Within HSE06, wurtzite GaP [P63mc] is found to have a calculated band gap of 2.21 eV. Experiment gives GaP (P63mc) a band gap of 2.19 eV (nanostructure, film, 10 K, photoluminescence excitation).
Cd$_{2}$MgSe$_{3}$ [Cc] was studied in HSE06, where its calculated band gap equals 2.19 eV.
Within HSE06, ZnPbBe$_{2}$Te$_{4}$ [P3m1] is found to have a calculated band gap of 0.82 eV.
RhHf [Pmma] was studied in HSE06, where its calculated band gap equals 0.00 eV. As measured, RhHf (phase not stated) has a band gap of 0 eV (a metal, no gap).
Within AM05, In$_{2}$AgLiS$_{4}$ [I$\bar{4}$] is found to have a calculated band gap of 1.31 eV.
Within vdW-DF-C09, Sc3Hf [Immm] is found to have a calculated band gap of 0.00 eV.
AgIn2NiBiSb [C2] (at 4 GPa) was studied in HSE06, where its calculated band gap equals 0.00 eV.
Within LAK, MgCu$_{2}$GeSe$_{4}$ [I$\bar{4}$2m] is found to have a calculated band gap of 0.73 eV.